PBE run on CSiO4 [C2221, No. 20] finished: effective mass of electrons = 0.57 m₀
PBEsol run on Ba3Sn2TiO9 [P4/mmm, No. 123], ε_biax = +1.6% in the (100) plane, all other strains zero finished: effective mass of electrons = 0.23 m₀
PBEsol run on Na2CuF4 [P21/c], -1.5% biaxial strain in the (100) plane (remark: doubtful) finished: effective mass of electrons = 4.13 m₀
rSCAN run on ordered PbS0.5Se0.5 [C2/m, No. 12] (remark: doubtful) finished: effective mass of electrons = 0.16 m₀
r2SCAN run on Sn3PtSe8 [C2/m, No. 12] finished: effective mass of electrons = 0.36 m₀
GFN1-xTB (tight binding) run on Zr2SnPtS8 [C2/m, No. 12], (100) in-plane biaxial strain of +2.4% finished: effective mass of electrons = 0.57 m₀
SCAN run on ordered Sc0.5Al0.5N [Cm, No. 8], (010) in-plane biaxial strain of -1% finished: effective mass of electrons = 1.13 m₀
PBEsol run on Zr2GeSiO8 [P-4m2, No. 115] finished: effective mass of electrons = 0.76 m₀
r2SCAN run on K2CuSb [Cmcm, No. 63], (001) in-plane biaxial strain of -2% finished: effective mass of electrons = 0.45 m₀
r2SCAN run on Tl3AsSe3 (thallium arsenic selenide) [R3m, No. 160], cell parameters taken from Tl3AsS3 finished: effective mass of electrons = 0.27 m₀
PBEsol run on CsKCl2 [Cmcm] finished: effective mass of electrons = 0.43 m₀
PBE run on CdZn2In2O6 [R3m], +0.8% biaxial strain in the (11-20) plane finished: effective mass of electrons = 0.12 m₀
rSCAN run on Pb3CdSe4 [C2/m, No. 12], ε_biax = +3% in the (100) plane, all other strains zero finished: effective mass of electrons = 0.21 m₀
PBEsol run on LiAgCl2 [R-3m, No. 166], -1% [0001] uniaxial strain finished: effective mass of electrons = 0.37 m₀
PBEsol run on Sc2InAlO6 [P-6m2], on the lattice of Sc2GaAlO6 finished: effective mass of electrons = 0.63 m₀
PBEsol run on Ti3GeO8 [Pm], +2% uniaxial strain along [010] (remark: doubtful) finished: effective mass of electrons = 1.35 m₀
WC run on ordered Mg0.2Zn0.8O [I-4m2, No. 119], (110) in-plane biaxial strain of +2% finished: effective mass of electrons = 0.19 m₀
PBEsol run on Al3P2As [P3m1] finished: effective mass of electrons = 0.32 m₀
PBE run on GaYBN3 [P3m1, No. 156] finished: effective mass of electrons = 0.23 m₀
PBE run on SnWO5 [I4mm, No. 107], at 6 GPa finished: effective mass of electrons = 1.31 m₀
SCAN run on ScGaB2N4 [P-42m, No. 111], +0.8% [110] uniaxial strain finished: effective mass of electrons = 1.04 m₀
revTPSS run on Al2PAs [P-4m2] (remark: doubtful) finished: effective mass of electrons = 0.31 m₀
r2SCAN run on LaLuSc2O6 [P4/mmm] finished: effective mass of electrons = 0.66 m₀
PW91 run on ordered GeS0.5Se0.5 [P21/m, No. 11], -2.4% [100] uniaxial strain finished: effective mass of electrons = 0.24 m₀
WC run on Pb3ZrTi2O9 [Cm, No. 8], ε_biax = +1% in the (001) plane, all other strains zero (remark: doubtful) finished: effective mass of electrons = 0.90 m₀
PBEsol run on cubic SrTiO3 [Pm-3m] finished: effective mass of electrons = 0.55 m₀; vs expt.: electron mass = 1.5 mₑ (a cyclotron mass, at a low temperature, by quantum oscillations, on electron-doped single crystals)
PBEsol run on CdZn2S2Se [P3m1, No. 156], ε_biax = +2.4% in the (0001) plane, all other strains zero finished: effective mass of electrons = 0.10 m₀
r2SCAN run on cubic aluminium fluoride, (001) in-plane biaxial strain of +2% finished: effective mass of electrons = 0.56 m₀
mBJ run on SnGe3Si2N8 [Pm, No. 6] finished: effective mass of electrons = 0.37 m₀
LDA run on Ga5AlN6 [Cm, No. 8] finished: effective mass of electrons = 0.19 m₀
AM05 run on ZrGeO4 [Pmn21], +3% biaxial strain in the (100) plane finished: effective mass of electrons = 0.35 m₀
GLLB-SC run on PF5 (phosphorus(V) fluoride) [P63/mmc, No. 194], under +6.75% shear between [1-100] and [0001] finished: effective mass of electrons = 0.87 m₀